Simulation summary

We ran HSE06 on monoclinic MoLuO₄F (P2₁/c) and found that its volume is 13.6 A^3/atom.
When TmSc3O6 (C2) is calculated with r²SCAN, the volume is 12.4 A^3/atom.
We ran r²SCAN on monoclinic TiCs₄F₁₀ (C2) and found that its volume is 21.5 A^3/atom.
We ran HSE06 on monoclinic Fe₁₁O₁₆ (Pm) and found that its volume is 11.0 A^3/atom.
When monoclinic Bi₅In₂Ni₃ (P2₁/m) is calculated with r²SCAN+rVV10, the volume is 24.1 A^3/atom.
We ran r²SCAN+rVV10 on tetragonal ZnLaSiSb (P4̄m2) and found that its volume is 23.6 A^3/atom.
When tetragonal Al₄Ga₂FeLa (P4/mmm) is calculated with PBEsol, the volume is 17.8 A^3/atom.
We ran r²SCAN on orthorhombic Al₂ZnSiO₆ (Cmcm) and found that its volume is 9.4 A^3/atom.
When trigonal GeBN₂Cl (P3) is calculated with r²SCAN+rVV10, the volume is 18.5 A^3/atom.
We ran r²SCAN on triclinic Cr₂BaTe₄ (P1̄) and found that its volume is 32.8 A^3/atom.
We ran r²SCAN+rVV10 on triclinic Ir₂Pd₂S₅ (P1) and found that its volume is 16.9 A^3/atom.
We ran r²SCAN+rVV10 on B1 PbS and found that its volume is 26.2 A^3/atom. Experimentally, it has a volume of 25.91 Å³/atom (150 K, diffraction).
We ran r²SCAN+rVV10 on triclinic AuSbF₂ (P1̄) and found that its volume is 17.4 A^3/atom.
When triclinic Zn₂Mg₂SiN₄ (P1̄) (spin-paired calculation) is calculated with r²SCAN, the volume is 11.3 A^3/atom.
When trigonal Rb₂CsI₂ (P3̄m1) is calculated with rev-vdW-DF2, the volume is 61.2 A^3/atom.
When orthorhombic Ga₂InLaO₆ (Ibca) is calculated with r²SCAN, the volume is 12.7 A^3/atom.